Computed values

## AgLi2Ge (R-3m), pressure: 3 GPa
DFT-PBE results
mean density of states in a window of roughly ±0.4 eV centred on E_F: 0.183 states/eV per atom

## HfSiC2 (P63mc)
GW (G₀W₀@PBE) results
calculated min. direct gap: 1.465 eV

## Cu3Ni2Co (Pmmm), -2% [010] uniaxial strain
MACE-MPA-0 (machine-learned potential) results
energy relative to the unstrained structure: 1.559 meV/atom
uniaxial stress (tension positive): -2.122 GPa

## phosphorus(V) oxide (P2O5) (Fdd2)
SevenNet-l3i5+D3(BJ) (machine-learned potential) results
V/N: 12.6 Å³ per atom
observed: volume = 12.45 Å³/atom (diffraction)

## Si2GeO6 (C222), (100) in-plane biaxial strain of +1.2%
SevenNet-l3i5 (machine-learned potential) results
energy relative to the unstrained structure: 2.211 meV/atom
average in-plane normal stress (+ tensile, − compressive): 1.983 GPa

## Bi6Te5Se (P3m1), -3% equibiaxial strain in (0001), other strain components zero
PBE+D3(BJ) results
mean nearest-neighbour distance: 3.043 Å
shortest center-to-vertex distance in the Bi coordination polyhedron: 3.016 Å
maximum distance from Bi to its first-shell neighbors: 3.194 Å

## Mn2SSe (P-6m2), -1% [1-100] uniaxial strain
DFT-PBEsol results
mean magnitude of the group velocity on the Fermi surface: 3.019 10⁵ m/s
highest spin magnetic moment among all atomic sites: 3.590 μ_B
energy relative to the unstrained structure: 0.457 meV/atom
uniaxial stress (tension positive): -0.738 GPa

## SnTi2Pb3O9 (Cm)
DFT-PBEsol results
CBM effective mass: 1.33 m_0

## InZr2C MAX phase, (0001) in-plane biaxial strain of +3%
DFT-r2SCAN results
mean density of states in a window of roughly ±0.2 eV centred on E_F: 0.273 states/eV per atom
energy relative to the unstrained structure: 28.77 meV/atom
average in-plane normal stress (+ tensile, − compressive): 8.005 GPa

## CoNiO2 (P2/m), -2.4% biaxial strain in the (001) plane
DFT (LDA) results
magnetic moment per atom: 0.00 μB/atom

## cubic BiRb3, +0.75% [111] uniaxial strain
DFT-r2SCAN results
energy relative to the unstrained structure: 0.202 meV/atom
uniaxial stress (tension positive): 0.189 GPa

## SnPb (F222)
DFT-PBEsol results
maximum distance from Pb to its first-shell neighbors: 3.213 Å

## AlGaHgO4 (R3m)
DFT-PBEsol results
V/N: 11.4 Å³ per atom

## lead zirconium oxide (PbZrO3) (P4mm)
DFT-PBE results
lattice constant a: 4.164 Å
unit-cell edge length c: 4.318 Å
ρ: 7.683 g/cm^3
mean nearest-neighbour distance: 2.150 Å
shortest center-to-vertex distance in the O coordination polyhedron: 1.979 Å
maximum distance from O to its first-shell neighbors: 2.108 Å
observed: PbZrO3 (Pbam): density = 8.3 g/cm³

## GeBiSbS4, sheet, strained +0.5% along both in-plane axes
DFT-PBE results
remark: doubtful
E_vac − E_CBM: 5.04 eV

## NiAgCo6 (P-6m2)
LDA (VWN) results
magnetic moment per atom: 1.33 μB/atom

## PdAu4Ag (P-6m2), pressure: 6 GPa
DFT-PBEsol results
calculated band-gap energy: 0.00 eV

## antimony oxysulfide (Sb2OS2), sheet, +4.8% in-plane uniaxial strain perpendicular to the shortest lattice vector, other dimensions fixed
DFT-PBEsol results
IP: 5.43 eV

## Zn5CaO6 (R3)
rigid-ion Morse (force field) results
lowest zone-center optical phonon frequency (negative if imaginary): 108.9 1/cm

## Al2ScLaO6 (P-3m1), +1% equibiaxial strain in (10-10), other strain components zero
PET-OMat-S (machine-learned potential) results
energy relative to the unstrained structure: 2.824 meV/atom
average in-plane normal stress (+ tensile, − compressive): 3.634 GPa

## hafnium orthosilicate (HfSiO4) (P2)
DFT-r2SCAN results
ρ: 4.882 g/cm^3
mean nearest-neighbour distance: 1.708 Å
lattice constant a: 5.850 Å
unit-cell edge length b: 5.548 Å
unit-cell edge length c: 8.652 Å
conventional-cell β: 100.5 deg
observed: HfSiO4 (zircon type (hafnon), I41/amd): density = 6.95 g/cm³ (synthetic)

## Bi2LaLi3 (P-3m1), (0001) in-plane biaxial strain of +2%
DFT-PBEsol results
lattice constant a: 4.780 Å
unit-cell edge length c: 7.376 Å
ρ: 6.571 g/cm^3
mean nearest-neighbour distance: 2.953 Å
shortest center-to-vertex distance in the La coordination polyhedron: 3.328 Å
maximum distance from La to its first-shell neighbors: 3.787 Å
observed: unstrained Bi2LaLi3 (P-3m1): a = 4.701, c = 7.543 Å (200 K, diffraction)

## WLiKCl6 (F-43m)
SevenNet-0 (machine-learned potential) results
V/N: 26.9 Å³ per atom

## Zn3STe2 (I4/mmm)
DFT-PBEsol results
calculated band-gap energy: 0.00 eV